Simulation summary

Crystal; Symmetry; Case; Theory; Computed minimum direct energy gap [eV]; measured
HfZr2TiO8; C2/m; -; WC; 2.500; -
HfSi3O8; P3; -; PBEsol; 5.091; -
K2SnBr6; P21/c; -1.5% biaxial strain in the (001) plane, other dimensions held; HSE06@PBE; 2.816; -
hexagonal Na3Sb; -; -; HSE06@PBE; 1.053; band gap = 1.1 eV (hexagonal, n-type photocathode)
cubic Ba2BiTaO6; -; -0.8% biaxial strain in the (001) plane; HSE06; 3.728; Ba2BiTaO6 (R-3): band gap = 3.2 eV (film, 40 nm, optical absorption)
Cd5HgSe2Te4; P3m1; -; HSE06; 0.602; -
Li2ZnO2; P2_1/c; -; mBJ; 4.045; -
GaBP2; P3m1; +2% uniaxial strain along [0001]; WC; 1.013; -
HfTi3O8; Cmmm; -1.5% biaxial strain in the (100) plane; GLLB-SC; 4.145; -
wurtzite GaN; -; +1% biaxial strain in the (0001) plane; LDA; 1.851; unstrained GaN (wurtzite, P63mc): band gap = 3.4 eV (at Γ)
BaSrAs4O12; P2/m; -; PBE+D3; 2.949; -
Ba3HfZr2O9; Cmmm; +1.5% biaxial strain in the (001) plane; HSE06@PBE; 5.248; -
Ba2SrHf3O9; Cmmm; on the lattice of Ba2SrTi3O9; PBE; 3.802; -
CuScF4; R-3m; on the lattice of CuGaF4; PBE; 0.916; -
Ga3AlO6; Cm; -; HSE06; 4.751; Al0.5Ga1.5O3 (alloy, monoclinic beta, C2/m): band gap = 5.15 eV (film, XPS energy loss onset)
SiO2; Cc; -4.5% uniaxial strain along [100], other dimensions held; LDA; 5.505; unstrained SiO2 (P42/mnm): optical gap = 8.75 eV (single crystal, 290 K, optical absorption threshold)
HfZrS4; P-3m1; +4.5% biaxial strain in the (0001) plane; HSE06; 1.989; -
Al3PAs2; P3m1; +1.2% biaxial strain in the (0001) plane; HSE06; 2.794; -
PbCd2SeTe2; Imm2; -; HSE06@PBE; 1.613; -
hexagonal CsMgCl3; P6_3/mmc; +1% biaxial strain in the (0001) plane, other dimensions held; PBE0@PBE; 7.142; unstrained CsMgCl3 (P63/mmc): band gap = 8.5 eV
Na3BN2; P21/c; -1.6% biaxial strain in the (100) plane; r2SCAN; 2.461; -
SrBaTi2O6; P4/mmm; +2% biaxial strain in the (001) plane, other dimensions held; PBE0; 4.159; SrBaTi2O6 (alloy, Pm-3m): smallest direct gap = 3.96 eV (film, optical transmittance)
BaAlBO3F2; P-62c; +1.5% uniaxial strain along [0001], other dimensions held; WC; 6.344; unstrained BaAlBO3F2 (P-62c): optical gap = 7.52 eV (UV absorption edge)
W3MoO12; Pmm2; -3% uniaxial strain along [001]; HSE06@PBE; 2.006; -
SnSiO4; I4_1/amd; -; PW91; 1.493; -
Ba2ZrTiO6; P4mm; +3% biaxial strain in the (001) plane; B3LYP; 4.208; -
Sc2GaAl2Sb5; Imm2; -; HSE06; 1.298; -
SnGeBi4Te8; C2/m; -; vdW-DF-C09; 0.376; -
LiCl; F-43m; -; PBE0@PBE; 7.982; LiCl (NaCl structure, Fm-3m): band gap = 9.4 eV
Ga2PAs; P3m1; -; GW (G0W0 from PBEsol); 1.521; GaP0.5As0.5 (alloy, F-43m): smallest direct gap = 2.04 eV (polycrystal, 1e+17 carriers per cm³, 300 K, electroreflectance)
Sc3AlO6; R3; -; HSEsol; 6.275; -
CuSbPCl; P3m1; -; LDA; 0.778; -